DFT results

| Crystal | Space group | Case | measured | Method | Result |
|---|---|---|---|---|---|
| Cd$_4$SnS$_4$Te | R3m, #160 | - | - | AM05 | density of states N(E) averaged over approximately E$_F$ ± 0.2 eV 0.140 states/eV per atom |
| Ba$_3$In$_2$O$_6$ | I4/mmm, #139 | +1% biaxial strain in the (110) plane | unstrained Ba3In2O6 (I4/mmm): volume 17.33 Å³/atom (diffraction) | DFT-r2SCAN | mean atomic volume 17.6 Å^3/atom |